Compound & Space group & System & experimental value & Theory & Remark & Volume [Å³ per atom] \\
\hline
rhombohedral InAlPAs & #160 & -1% biaxial strain in the (0001) plane & - & PBEsol & - & 23.8 \\
trigonal TiMoSiC$_{3}$ & #156 & - & - & PBEsol & - & 11.9 \\
rhombohedral Nb$_{2}$Mo$_{3}$Al intermetallic & #166 & - & - & vdW-DF3-opt2 & - & 16.5 \\
Pd4CuSi3 & P4/mmm & - & - & PBEsol & - & 13.5 \\
trigonal lanthanum gold zinc arsenide (LaAuZnAs$_{2}$) & #156 & - & - & PBEsol & - & 22.0 \\
rhombohedral ordered GaSe$_{0.5}$S$_{0.5}$ & #160 & - & - & r2SCAN+D3(BJ) & - & 22.9 \\
orthorhombic yttrium nickel carbide (YNiC$_{2}$) & #38 & - & - & vdW-DF3-opt1 & - & 11.9 \\
rhombohedral Ga$_{4}$AlBN$_{6}$ & #146 & - & - & mBEEF & - & 10.1 \\
trigonal MgZn$_{5}$S$_{3}$Se$_{3}$ & #156 & -1.2% biaxial strain in the (0001) plane & - & r2SCAN & - & 21.3 \\
SnH4 & I-43m & - & - & SevenNet-0+D3(BJ) (machine-learned potential) & - & 19.2 \\
trigonal In$_{2}$GeSTe$_{2}$ & #156 & - & - & r2SCAN+SOC & - & 27.4 \\
tetragonal LaPdGe$_{2}$Si & #107 & - & - & OFR2 & - & 19.2 \\
tetragonal potassium silver fluoride (K$_{2}$AgF$_{5}$) & #123 & - & - & PET-MAD-S 1.6 (machine-learned potential) & - & 17.8 \\
In3BN2As2 & Cm & - & - & OFR2 & - & 18.0 \\
AlB2-type ZrB2 & P6/mmm & -0.5% biaxial strain in the (10-10) plane & unstrained ZrB2 (P6/mmm): volume = 10.18 Å³/atom (diffraction) & HSE06 & - & 10.1 \\
orthorhombic TiIrCu intermetallic & #63 & at 5 GPa & - & HSE06 & - & 13.6 \\
tetragonal HfZrAuZn intermetallic & #99 & - & - & r2SCAN & - & 18.9 \\
orthorhombic Mg$_{2}$CdHgS$_{2}$Se$_{2}$ & #25 & - & - & mBEEF & - & 25.9 \\
tetragonal gold lead bismuth antimonide (Au$_{2}$Pb$_{2}$BiSb) & #115 & - & - & HSE06 & - & 27.9 \\
rutile-type SiO$_{2}$ & - & - & volume = 7.75 Å³/atom (diffraction) & rev-vdW-DF2 & - & 7.9 \\
tetragonal MgSc$_{2}$CSn & #123 & - & - & optB86b-vdW & - & 17.9 \\
cubic Sc$_{2}$IrAg intermetallic & #225 & - & - & LAK & - & 18.7 \\
cubic Zn$_{4}$OS$_{3}$ & #215 & - & - & PBEsol & - & 17.2 \\
MgCN2 & R-3m & - & - & BEEF-vdW & - & 11.2 \\
orthorhombic Ni$_{5}$Ag intermetallic & #65 & - & - & r2SCAN+rVV10 & - & 11.5 \\
rhombohedral Ga$_{4}$Al$_{3}$PAs$_{6}$ & #160 & - & - & r2SCAN & - & 22.5 \\
cubic NbNiCo$_{4}$ intermetallic & #216 & - & - & TM & doubtful & 11.7 \\
orthorhombic Al$_{3}$GaP$_{2}$As$_{2}$ & #38 & +0.8% uniaxial strain along [100] & - & r2SCAN+D3(BJ) & - & 21.4 \\
tetragonal Pt$_{4}$Ag$_{3}$ intermetallic & #139 & - & - & PET-OMat-S (machine-learned potential) & - & 16.4 \\
monoclinic lithium mercury iodide (LiHgI$_{3}$) & #12 & - & - & PET-OMat-S (machine-learned potential) & - & 37.7 \\
tetragonal TaCuGa$_{2}$ intermetallic & #123 & - & - & PBEsol & - & 14.4 \\
Sr2IrPtIn4 & Amm2 & - & - & r2SCAN & - & 24.4 \\